{"compound": "Ir8Ni", "space_group": "I4/mmm", "method": "LDA", "theoretical E_gap [eV]": 0.00}
{"compound": "MgIr2Pb2", "space_group": "#59", "system": "lattice fixed to that of MgIr2Sn2", "method": "HSE06", "theoretical E_gap [eV]": 0.00}
{"compound": "Ba4Ta2O9", "space_group": "#176", "system": "+2.4% [1-100] uniaxial strain", "method": "TASK", "theoretical E_gap [eV]": 5.39}
{"compound": "HfZrCu2Ga2", "space_group": "#187", "system": "P-6m2 ordered phase, 50% dissimilar pairs", "method": "rev-vdW-DF2", "theoretical E_gap [eV]": 0.00}
{"compound": "lead carbonate", "space_group": "#59", "method": "HSE06", "theoretical E_gap [eV]": 4.86, "experiment": "PbCO3 (Pnma): band gap = 4.4 eV"}
{"compound": "HfTi2Ga4", "space_group": "Immm", "system": "at 8 GPa", "method": "OFR2", "theoretical E_gap [eV]": 0.00}
{"compound": "C4F6", "space_group": "#166", "method": "OFR2", "theoretical E_gap [eV]": 6.13}
{"compound": "GaAl3BAs5", "space_group": "#160", "method": "r2SCANh", "theoretical E_gap [eV]": 1.03}
{"compound": "LaNi2Ge", "space_group": "#63", "system": "+0.8% (001) biaxial strain", "method": "HSE06", "theoretical E_gap [eV]": 0.00}
{"compound": "Au2SnBi", "space_group": "#187", "system": "P-6m2 ordered phase, 50% dissimilar pairs", "method": "r2SCAN+D3(BJ)", "theoretical E_gap [eV]": 0.00}
{"compound": "Ca2In", "space_group": "#36", "method": "HSE06", "theoretical E_gap [eV]": 0.00}
{"compound": "Cd6S2SeTe3", "space_group": "Cm", "system": "-1% biaxial strain in the (001) plane", "method": "r2SCAN", "theoretical E_gap [eV]": 0.80}
{"compound": "SnCd2S2Se", "space_group": "#107", "system": "+0.75% (110) biaxial strain", "method": "LDA", "theoretical E_gap [eV]": 0.00}
{"compound": "chalcopyrite AgGaS2", "space_group": "I-42d", "system": "+2.4% biaxial strain in the (100) plane", "method": "r2SCAN", "theoretical E_gap [eV]": 1.47, "experiment": "unstrained AgGaS2 (chalcopyrite, I-42d): band gap = 2.55 eV"}
{"compound": "HfZrMo4O16", "space_group": "#5", "method": "GW (G0W0 from r2SCAN)", "theoretical E_gap [eV]": 4.59}
{"compound": "C2ClNO", "space_group": "#2", "system": "pressurized to 1.5 GPa", "method": "r2SCAN+D3(BJ)", "theoretical E_gap [eV]": 3.33}
{"compound": "Hf4MoS8Te2", "space_group": "#156", "method": "HSE03", "theoretical E_gap [eV]": 0.00}
{"compound": "K2ZnCl2Br2", "space_group": "I4/mmm", "method": "HSE06", "theoretical E_gap [eV]": 4.07}
{"compound": "Zn2PbSe4", "space_group": "I-42m", "method": "ωB97X", "remark": "doubtful", "theoretical E_gap [eV]": 5.21}
{"compound": "Mg2Zn5Se2Te5", "space_group": "R3m", "method": "HSE06", "theoretical E_gap [eV]": 1.53}
{"compound": "TaRhAl5", "space_group": "#123", "system": "lattice fixed to that of ZrRhAl5", "method": "HSEsol", "theoretical E_gap [eV]": 0.00}
{"compound": "MnGeSe3", "space_group": "#63", "method": "HSE06", "theoretical E_gap [eV]": 0.00}
{"compound": "NaGaTe2", "space_group": "#115", "method": "HSE06", "theoretical E_gap [eV]": 1.14}
{"compound": "NaLiCoS2", "space_group": "#8", "method": "B3PW91", "theoretical E_gap [eV]": 3.01}
{"compound": "Ge6SiC", "space_group": "#156", "method": "N12", "theoretical E_gap [eV]": 0.00}
{"compound": "Pb2BiI", "space_group": "#166", "method": "TASK", "theoretical E_gap [eV]": 0.34}
{"compound": "SiZrTi2O8", "space_group": "#89", "method": "HSE06", "theoretical E_gap [eV]": 2.36}
{"compound": "Sr4Au4AsPBi2", "space_group": "#156", "method": "r2SCAN", "theoretical E_gap [eV]": 0.00}
{"compound": "SrIn4As2", "space_group": "C2/m", "method": "HSE06", "theoretical E_gap [eV]": 0.00}
{"compound": "digallium pentatelluride", "space_group": "#36", "system": "+1.6% [100] uniaxial strain", "method": "GW (G0W0 from r2SCAN)", "theoretical E_gap [eV]": 1.30, "experiment": "Ga2Te5 (I4/m): smallest direct gap = 1.36 eV (film, optical absorption corrected for scattering)"}
{"compound": "RuAgF6", "space_group": "P-31c", "system": "at 5 GPa", "method": "PBEsol", "theoretical E_gap [eV]": 0.35}
{"compound": "Sr2IrInO6", "space_group": "#12", "method": "vdW-DF-C09", "theoretical E_gap [eV]": 0.00}